Computed values

Zn6S5Se (P3m1) by PBEsol -> crystallographic density Dx 4.423 g/cm3, mean NN distance 2.330 Å, lattice parameter a 3.816 Å, unit-cell edge length c 18.80 Å, avg. NN distance at the Zn site (4 neighbors) 2.342 Å
Ge5 N8 Si1 (R-3m, No. 166) by HSE06@PBE -> theoretical bandgap 3.25 eV
CuNiTe2 (R-3m) by PBE (remark: doubtful: it includes the strain energy of another functional's geometry) -> formation energy per atom -0.03 eV/atom
Al1 Ru1 Ta1 Ti1 (Pmmm, No. 47) by RPBE (remark: doubtful: it relaxed to a cell whose proportions differ from the given one's by over 8%) -> theoretical bandgap 0.00 eV
B2 N1 P1 (R3m, No. 160) by PET-MAD-S 1.6 (machine-learned potential) -> GH 163.5 GPa, polycrystalline Young's modulus (Hill) 395.4 GPa, elastic tensor component C11 388.5 GPa, elastic tensor component C12 133.4 GPa, elastic tensor component C13 99.00 GPa, elastic tensor component C33 627.6 GPa
K2 O7 Zn6 (P42/mnm, No. 136), under biaxial strain of -1.6% in the (001) plane by PBEsol -> E(ε) − E(0) 3.245 meV atom⁻¹, average in-plane stress (σxx + σyy)/2 (tensile > 0) -2.319 GPa
Pb2SnSe2Te (I4mm) by PBEsol (remark: doubtful: the gap is so narrow that the bands may be inverted) -> electron effective mass m* 0.16 mₑ
Mg3 O4 Pb1 (I4mm, No. 107) by rev-vdW-DF2 -> electron effective mass m* 0.30 mₑ
Cl1 Cs1 F2 Tl1 (Imm2, No. 44) by r2SCAN+D3(BJ) (remark: doubtful) -> electron effective mass m* 0.67 mₑ
Cd3 Mg1 O8 Zn4 (P3m1, No. 156) by CHGNet 0.3.0 (machine-learned potential) -> mean atomic volume 14.1 Å³/atom
Au2 S1 Te2, two-dimensional crystal by PBE -> mean NN distance 2.730 Å, geometric thickness (center to center of the outermost atoms) 6.367 Å, lattice parameter a 3.846 Å, avg. NN distance at the Au site (6 neighbors) 2.732 Å
As3 B5 N2 (Imm2, No. 44), at a pressure of 16 GPa by PBE -> mean atomic volume 9.6 Å³/atom
As1 Br1 Hg1 Zn1 (R3m, No. 160), in the unit cell of CdZnAsBr by LDA -> N(E) within ~0.2 eV of EF 0.141 states/eV per atom
Mn1 Ni1 Pd2 (Pmm2, No. 25), applied [100]–[010] shear of +5.4% by PBE -> net spin moment 1.13 μB per atom
face-centered cubic gold by PBE -> bulk elastic modulus 140 GPa [expt.: bulk modulus 171.7 GPa (cubic, 298 K, adiabatic)]
alpha-mercury(I) molybdate (C2/c, No. 15), uniaxial strain ε = +2.4% along [001] by r2SCAN+rVV10 -> electron effective mass m* 0.58 mₑ
Ta5W2C7 (R-3m), +1% uniaxial strain along [1-100] by r²SCAN -> mean atomic volume 10.9 Å³/atom
B2 PtAl (Pm-3m, No. 221) by PET-MAD-S 1.6 (machine-learned potential) (remark: without LO-TO splitting) -> maximum zone-center phonon frequency (no LO-TO splitting) 216 cm⁻¹
CdI2-type hafnium(IV) sulfide, under biaxial strain of -0.8% in the (0001) plane by PET-OMat-S+D3(BJ) (machine-learned potential) -> mean atomic volume 21.2 Å³/atom
IrRhCu6 (P-6m2) by PET-OMAD-S (machine-learned potential) (remark: without LO-TO splitting) -> maximum zone-center phonon frequency (no LO-TO splitting) 264 cm⁻¹
KFe2Se3 (Cmcm) by r²SCAN -> net spin moment 1.04 μB per atom
wurtzite ZnO (P63mc) by PET-MAD-S 1.6 (machine-learned potential) -> elastic tensor component C44 37.47 GPa [expt.: C44 42.5 GPa (at room temperature, on a single crystal)]
hexagonal molybdenum monophosphide, at a pressure of 2.5 GPa by rSCAN -> N(E) within ~0.2 eV of EF 0.372 states/eV per atom, average band velocity magnitude at EF 6.395 10⁵ m/s
GaBP2 (P-4m2), at 5 GPa by SCAN -> mean atomic volume 15.0 Å³/atom
Al9 Gd2 Ir3 (Cmcm, No. 63) by PBE+U -> lattice parameter a 13.08 Å, b 7.626 Å, unit-cell edge length c 9.528 Å
rhombohedral perovskite potassium metaniobate, under biaxial strain of -1% in the (0001) plane by PBE (remark: doubtful) -> electron effective mass m* 0.91 mₑ
cristobalite silicon(IV) oxide (P41212, No. 92) by PBEsol -> crystallographic density Dx 2.275 g/cm3, mean NN distance 1.630 Å, lattice parameter a 5.015 Å, unit-cell edge length c 6.976 Å, d_min(Si–any atom) 1.630 Å [expt.: density 2.26 g/cm³ (cristobalite, X-ray density, phase in fly ash sintered at 1200 C, X-ray diffraction), a = 4.97, c = 6.93 Å (α-cristobalite, 298 K)]
Mo1 N2 W1 (P-3m1, No. 164), in the unit cell of TaMoN2 by PBEsol -> mean NN distance 2.187 Å, avg. NN distance at the W site (6 neighbors) 2.184 Å
hexagonal gallium monophosphide by BLYP -> elastic tensor component C33 155.0 GPa, elastic tensor component C44 40.83 GPa, ν_VRH 0.198, HV (empirical estimate) 7.374 GPa, longitudinal wave velocity of the polycrystalline aggregate 5.840 km s⁻¹, aggregate shear-wave velocity VS 3.583 km s⁻¹ [expt.: GaP (F-43m): longitudinal speed of sound 6.33 km/s, transverse speed of sound 3.75 km/s; GaP (zincblende, F-43m): Poisson's ratio 0.307, Knoop hardness 964 kgf/mm², or 9.45 GPa]
K2 Na1 O13 V6 (C2/m, No. 12) by r²SCAN -> net spin moment 0.00 μB per atom
Cd1 Cl1 H1 O1 (P63mc, No. 186), uniaxial strain ε = +2.4% along [11-20] by PET-OMat-S (machine-learned potential) -> mean atomic volume 16.1 Å³/atom [expt.: unstrained Cd1 Cl1 H1 O1 (P63mc): volume 14.87 Å³/atom (diffraction)]
Al1 Co2 Mo1 (Fm-3m, No. 225), uniaxial strain ε = -3% along [001] by LDA -> crystallographic density Dx 8.377 g/cm3, mean NN distance 2.495 Å, smallest first-neighbour distance of aluminum 2.495 Å, longest Al bond length in the first coordination shell 2.495 Å, mean strain normal to the load axis 1.422 %